BEEF-vdW predicts that MnNi2 (Immm) (remark: not the ground state; doubtful: it relaxed to a cell whose proportions differ from the given one's by over 8%) has a magnetic moment of 1.43 μ_B/atom.
SCAN gives NaRuFeP2 (I-4m2) a calculated VBM–CBM gap of 0.00 eV.
PET-MAD-S 1.6+D3(BJ) (machine-learned potential) predicts that K2Na2PoSe (P4/nmm) (remark: without LO-TO splitting) has a highest phonon wavenumber at q = 0 (without LO–TO splitting) of 219 cm-1.
DFT (PBEsol) gives Li3TaNb2Co3Al3 (Imm2) (Imm2 site ordering, fraction of unlike pairs = 33%) a magnetic moment of 0.01 μ_B/atom.
r2SCAN meta-GGA gives Sr3Al2O6 (tristrontium aluminate) (I4/mmm) (+1.2% (100) biaxial strain) a volume per atom of 13.1 Å³ per atom.
PET-OMAD-S (machine-learned potential) gives TiNb3S6Se2 (R-3m) a C44 of 31.96 GPa, a polycrystalline Poisson's ratio ν (Hill average) of 0.282, a polycrystalline longitudinal sound velocity of 4.495 km/s, a transverse acoustic velocity v_T in polycrystalline form of 2.477 km/s and a θ_D from elastic constants of 307.6 K.
MS0 predicts that Ca2Rh3Zn (R-3m) (remark: doubtful: it includes the strain energy of another functional's geometry) has a heat of formation of -0.41 eV/atom.
AM05 gives wurtzite mercuric sulfide (P63mc) an energy relative to the R3m phase of -0.50 meV per atom.
DFT (PBEsol) gives K2CeF6 (P-62m) a heat of formation of -3.38 eV/atom.
r2SCAN meta-GGA gives Hf2CoCu3Al2 (P3m1) (+1.6% [11-20] uniaxial strain) an a-axis length of 4.135 Å, a lattice parameter c of 7.944 Å, a density of 9.230 g/cm3, a mean nearest-neighbour distance of 2.502 Å, a distance from copper to the closest atom in its first coordination shell of 2.473 Å and a longest Cu bond length in the first coordination shell of 2.791 Å.
r2SCAN meta-GGA predicts that Ba2NiO3F (P4/nmm) has a N(E) within ~0.4 eV of E_F of 0.354 states/eV per atom, a DOS spin polarization near E_F of 35.74 %, a G_VRH of 43.08 GPa, a Young's modulus E in the Hill approximation of 112.1 GPa, a C11 of 160.7 GPa and a C12 of 79.59 GPa.
r2SCAN meta-GGA gives Fe3Pd3Mn2 (Pmmm) (-1.6% (001) biaxial strain) (remark: not the ground state) a volume per atom of 13.9 Å³ per atom.
PET-OMat-S (machine-learned potential) gives fcc iridium (Fm-3m) a volume per atom of 14.5 Å³ per atom. Measurements on Ir (Fm-3m) find a volume of 14.15 Å³/atom (diffraction).
r2SCAN meta-GGA predicts that La2Pd2Ag (Cmmm) (-1% biaxial strain in the (001) plane) has a N(E) within ~0.2 eV of E_F of 0.654 states/eV per atom, an elastic strain energy of 1.918 meV per atom and an avg. in-plane stress (+ = tension) of -1.195 GPa.
DFT (PBEsol) gives Cd3HgS2Se2 (R3m) (+1.6% biaxial strain in (11-20), no Poisson relaxation) an elastic strain energy of 4.582 meV per atom and an avg. in-plane stress (+ = tension) of 1.882 GPa.
DFT (PBEsol) gives Cu4Cd2Ge2SeSTe6 (Cm) (-1.5% (001) biaxial strain) an a-axis length of 11.40 Å, a cell length b of 8.358 Å, a lattice parameter c of 8.596 Å, a density of 6.086 g/cm3, a mean nearest-neighbour distance of 2.438 Å and a distance from selenium to the closest atom in its first coordination shell of 2.376 Å.
DFT (PBEsol) predicts that VMo2S4 (C2/m) (+2.4% [001] uniaxial strain) has a N(E) within ~0.2 eV of E_F of 0.540 states/eV per atom, a DOS spin polarization near E_F of -7.72 %, a highest spin moment of any atom of 1.290 Bohr magnetons, an elastic strain energy of 4.876 meV per atom and an applied uniaxial stress (σ > 0 for tension) of 4.414 GPa.
GW (G0W0@HSE06) gives NaLiV2Se3S (C2/m) (+3% (001) biaxial strain) a calculated direct band gap of 1.059 eV.
HSEsol gives GeSe (germanium monoselenide) (F-43m) a calculated VBM–CBM gap of 0.00 eV. In experiments on GeSe (Pnma), the band gap is 1.0 eV (single crystal, optical absorption).
HSE06+D3(BJ) predicts that C4N5S3 (P-1) (at 1 gigapascals) has a volume per atom of 12.8 Å³ per atom. Experiment gives C4N5S3 (P-1) at ambient pressure a volume of 13.91 Å³/atom (293 K, diffraction).
DFT-LDA gives Co2C (dicobalt carbide) (Pnnm) a N(E) within ~0.2 eV of E_F of 0.946 states/eV per atom.
r2SCAN meta-GGA predicts that Ru2FeAl (Fm-3m) (+0.8% (110) biaxial strain) (remark: not the ground state) has a volume per atom of 13.2 Å³ per atom.
OFR2 predicts that WV2C (Cmcm) (under uniaxial strain of +3% in the [100] direction, other dimensions fixed) has a N(E) within ~0.2 eV of E_F of 0.486 states/eV per atom.
DFT-LDA predicts that Ir2ZnAl (Fm-3m) (remark: doubtful) has a N(E) within ~0.4 eV of E_F of 0.280 states/eV per atom.
HSE06 hybrid DFT predicts that LaSc3As4Se4 (Pm) (+2.25% (010) biaxial strain) has a volume per atom of 21.7 Å³ per atom.
r²SCAN-L gives Ta9Cu (Cmmm) (at 4.5 gigapascals) a N(E) within ~0.2 eV of E_F of 1.226 states/eV per atom.
PET-OMAD-S (machine-learned potential) predicts that NbRu4Al3 (P4/mmm) has a lowest zone-centre optic mode frequency (negative when imaginary) of 144.8 cm-1.
DFT (PBEsol) gives 4H-silicon carbide (P63mc starting geometry (form 2)) a volume per atom of 10.4 Å³ per atom. Experimentally, SiC (R3m) has a volume of 10.33 Å³/atom (diffraction).
DD-RSH-CAM gives Li8SnGeO8 (Amm2) a strong-absorption onset (α = 10 μm⁻¹) of 7.436 eV, a R(589 nm) of 5.282 %, a n at 589 nm of 1.597, an absorption index k at 589 nm of 0.000, a n at 193 nm of 1.777 and an absorption index k at 193 nm of 0.000.
B1WC predicts that ZnBi2S4 (P-3m1) has a calculated direct band gap of 1.456 eV.
vdW-DF3-opt1 gives Ta2Mo5 (I4/mmm) a heat of formation of -0.15 eV/atom.
HSE06 hybrid DFT gives Mg3HgZn4Se8 (P3m1) a calculated VBM–CBM gap of 1.54 eV.